Computed values

SrRaI4 (space group I41/amd); HSEsol; magnetic moment per atom: 0.00 Bohr magnetons per atom
CaNaN (space group F-43m); a learned potential, on a structure that the potential relaxed and DFT didn't; volume of the MLFF-optimized structure without DFT optimization: 16.35 Å3/atom; energy of formation ΔEf from a machine-learned interatomic potential at the geometry optimized with that potential rather than DFT: -0.376 eV/atom; machine-learned force field energy above the hull of competing phases (MLFF-optimised geometry, not optimised by DFT): 101 meV per atom
Ir3AgZn4 (space group Im-3m); DFT (r2SCAN); magnetic moment per atom: 0.00 Bohr magnetons per atom
Cs2CdHfO4 (space group P2/m); hybrid DFT (HSE06); calculated bandgap: 3.32 eV
Mo4Hf9Si (space group P63/mmc); DFT (r2SCAN); volume: 20.0 Å3/atom
Fe2BaS3 (space group Cmcm); DFT (PBEsol); formation energy: -1.09 eV/atom
MnNi2LiO4 (space group P1); r²SCAN+U; volume: 9.1 Å3/atom
Tc2MnSrO6 (space group Pmc21); r²SCAN+U; maximum magnetic moment on an individual atom: 4.26 μB; μ_0M_s: 0.00 T; energy advantage of parallel spin alignment over the best alternative arrangement: -4.2 meV per magnetic atom
O4N3H9S2 (space group P1), non-spin-polarized; r²SCAN+D4; formation energy: -0.64 eV/atom
Na2In2GeS6 (space group I-42d), compare: mixture; RPBE against the same mixture; RPBE energy relative to the mixture of competing phases: -46 meV per atom
Sn2CoHf6 (space group P-62m); DFT (r2SCAN); crystal density: 12.28 g/cm³; ΔE vs. competing phases: -34 meV per atom; crystal binding energy relative to isolated atoms: 5.87 eV/atom; D(EF): 0.64 per eV per atom
valentinite (Sb2O3); hybrid DFT (HSE06); calculated smallest direct gap: 2.91 eV [measured: band gap 3.32 eV (powder, UV-Vis diffuse reflectance)]